chalcopyrite LiInS2 (space group I-42d) by EV93 -> mean electronic dielectric constant ε$_∞$ 4.445, n$_{avg}$ (long-wavelength limit, mean over directions) 2.108, optical birefringence (extraordinary minus ordinary) 0.061 [measured: LiInS2 (Pna21): refractive index 2.2991 (at 532 nm, greatest principal value, 293 K)]
ordered Ta$_{0.75}$Nb$_{0.25}$W (space group Cmmm, No. 65) by PET-MAD-S 1.6 (machine-learned potential) -> formation energy -0.07 eV per atom
ordered Ba$_{0.2}$Sr$_{0.8}$Te (space group C2/m, No. 12) by AM05 -> hole effective mass m$_h$* harmonically averaged over directions 0.340 mₑ
MgV$_2$O$_2$F$_8$ (space group C2/m, No. 12) by HSE06+D3(BJ) -> formation energy -2.94 eV per atom
La$_2$PtAu (space group Amm2, No. 38) by DFT-r2SCAN -> DOS within ~0.2 eV of E$_F$ 0.806 states/eV per atom, average Fermi velocity 4.718 10⁵ m/s, direction-averaged Drude plasma frequency 4.785 eV, orientation-averaged ρλ product 12.07 10⁻¹⁶ Ω m²
Ba3Lu4O9 (space group R-3) by MACE-MPA-0 (machine-learned potential) -> formation energy -3.41 eV per atom
RbKAg2Te2 (space group P-3m1) by MACE-MPA-0 (machine-learned potential) (remark: without LO-TO splitting) -> highest Γ-point phonon frequency 136 1/cm
ordered AlP$_{0.8}$As$_{0.2}$ (space group I$\bar{4}$m2, No. 119) by PET-OMAD-S (machine-learned potential) (remark: without LO-TO splitting) -> highest Γ-point phonon frequency 466 1/cm
SnWMoS6 (space group Cm) by DFT (LDA) (remark: doubtful: the gap is so narrow that the bands may be inverted) -> hole effective mass m$_h$* harmonically averaged over directions 3.204 mₑ
Au$_2$SnSTe$_2$ (space group P3m1, No. 156) by PET-MAD-S 1.6 (machine-learned potential) -> lowest zone-center optical phonon frequency (negative if imaginary) -101.3 1/cm
PtGe$_2$ (space group Fm$\bar{3}$m, No. 225) by DFT (LDA) -> volume per atom 17.6 A^3/atom [measured: PtGe2 (Pnnm): volume 17.39 Å³/atom (diffraction)]
MgZn$_2$O$_3$ (space group P6$_3$mc, No. 186) by DFT-r2SCAN -> volume per atom 11.8 A^3/atom